Calculated properties

## Zn₆SeSTe₄ [I222, no. 23], biaxially strained by -0.8% in the (010) plane
Stillinger-Weber (force field) results
remark: doubtful: it relaxed to a cell whose proportions differ from the given one's by over 8%
minimum optical phonon frequency ω_min at the Γ point (imaginary modes negative): 49.34 1/cm

## chalcopyrite CuAlS2 [I-42d]
r2SCAN+D3(BJ) results
remark: without LO-TO splitting
ω_max(Γ): 452 1/cm
lab value: highest zone-centre phonon 446 cm⁻¹ (single crystal, 300 K, Raman scattering)

## InAl₅ [Pmmm, no. 47]
HSE06 hybrid DFT results
remark: doubtful
DOS near E_F (about ±0.2 eV): 0.363 states/eV per atom

## ordered Zn₀.₇₅Mg₀.₂₅ [P6₃/mmc, no. 194]
DFT (PBEsol) results
cell volume per atom: 15 Å3/atom

## CaMgC₃ [Pmn2₁, no. 31]
TM results
cell volume per atom: 14 Å3/atom

## InGa₆P₇ [Imm2, no. 44], biaxially strained by +1.6% in the (001) plane
DFT (PBEsol) results
cell volume per atom: 21 Å3/atom

## CaCd₂In [Fm3̄m, no. 225]
DFT (PBEsol) results
incompressibility: 45 GPa

## BCT-ZnO, [001] axis strained uniaxially by +0.8%
GW (G0W0 from PBEsol) results
calculated E_g^dir: 2.206 eV
lab value: unstrained ZnO (P63mc): band gap 3.25 eV

## MoRhNi [P6₃/mmc, no. 194], at the lattice parameters of TaRhNi
HSE06 hybrid DFT results
calculated electronic band gap: 0.0 eV

## CoFeB₂ [Amm2, no. 38]
revTPSS results
net magnetization: 0.2 μB/atom

## Sc₂RuAg₂ [I4/mmm, no. 139]
PET-OMat-S (machine-learned potential) results
cell volume per atom: 18 Å3/atom

## Fr2AuCl5 [P4/mmm]
r2SCAN meta-GGA results
remark: doubtful: it relaxed to a cell whose proportions differ from the given one's by over 8%
C33: 24.04 GPa
C44: 2.82 GPa
ν_VRH: 0.321
v_L (polycrystal): 1.908 km/s
S-wave velocity of the polycrystalline material: 0.979 km/s
Debye temperature derived from elastic moduli: 98.03 K

## Al4PAs3 [P-4m2]
PET-MAD-S 1.6+D3(BJ) (machine-learned potential) results
heat of formation: -0.6 eV/atom

## In₂SnTeO₈ [Cmmm, no. 65], P = 2 GPa
MACE-MPA-0+D3(BJ) (machine-learned potential) results
minimum optical phonon frequency ω_min at the Γ point (imaginary modes negative): 69.56 1/cm

## RbAg₃Te₂ [P3̄m1, no. 164], biaxially strained by +1.6% in the (0001) plane
r2SCAN meta-GGA results
remark: without LO-TO splitting
ω_max(Γ): 221 1/cm

## HfTi₂Ru [P4/mmm, no. 123]
DFT (PBEsol) results
cell volume per atom: 16 Å3/atom

## CsCaP [P4/nmm, no. 129], biaxially strained by -0.5% in the (001) plane
r2SCAN+D4 results
cell volume per atom: 34 Å3/atom

## SrO₂ [Cmcm, no. 63]
DFT-LDA results
orientationally averaged electronic relative permittivity ε_r,∞: 2.877
long-wavelength refractive index n_∞ averaged over polarisation directions: 1.696

## corundum-type Ga₂O₃, +3% biaxial strain in (101̄0), no Poisson relaxation
DFT (PBEsol) results
E_strained − E_unstrained: 24.07 meV atom⁻¹
⟨σ_∥⟩ (tension positive): 12.73 GPa

## CsRb₂Au₃Br₆ [C2/m, no. 12], at the lattice parameters of CsK₂Au₃Br₆
r2SCAN meta-GGA results
orientationally averaged electronic relative permittivity ε_r,∞: 2.425
long-wavelength refractive index n_∞ averaged over polarisation directions: 1.557

## BaRhCu₂ [R3̄m, no. 166]
r2SCAN+SOC results
heat of formation: -0.1 eV/atom

## ordered LiCl₀.₅I₀.₅ [I4̄2d, no. 122], biaxially strained by +1.5% in the (001) plane
PBE0 results
calculated E_g^dir: 6.159 eV

## rhombohedral LiNbO₃ [R3c, no. 161], [0001] axis strained uniaxially by -1.2%
QSGW results
calculated E_g^dir: 6.315 eV
lab value: unstrained LiNbO3 (R3c): smallest direct gap 4.0 eV (single crystal, 298 K, direct transition)

## zinc blende GaN, +3% [111] uniaxial strain, lateral dimensions fixed
Tersoff (force field) results
E_strained − E_unstrained: 11.72 meV atom⁻¹
uniaxial stress (tension positive): 10.80 GPa

## MgSbSe2Br [C2/m]
mTASK results
m_e*: 0.41 m_e

## CsKHgSe2 [I-4m2]
HSE06 hybrid DFT results
calculated electronic band gap: 1.0 eV

## MgZnPt2O6 [R3]
DFT (PBEsol) results
remark: doubtful
orientationally averaged electronic relative permittivity ε_r,∞: 9.849
long-wavelength refractive index n_∞ averaged over polarisation directions: 3.138

## HfSSe [P3m1], -1.5% biaxial strain in the (0001) plane
DFT-LDA results
calculated electronic band gap: 0.4 eV

## NbAu [P4/mmm, no. 123]
PET-OMat-S (machine-learned potential) results
cell volume per atom: 18 Å3/atom

## ordered Sn₀.₅Ge₀.₅ [Pmna, no. 53]
r2SCAN meta-GGA results
DOS near E_F (about ±0.2 eV): 0.069 states/eV per atom

## R-Nb2O5 [C2/m], -3% uniaxial strain along [001]
rVV10 results
cell volume per atom: 14 Å3/atom
lab value: unstrained Nb2O5 (C2/m): volume 14.64 Å³/atom (diffraction)

## Mg3SnO [Pm-3m]
HSE06 hybrid DFT results
cell volume per atom: 16 Å3/atom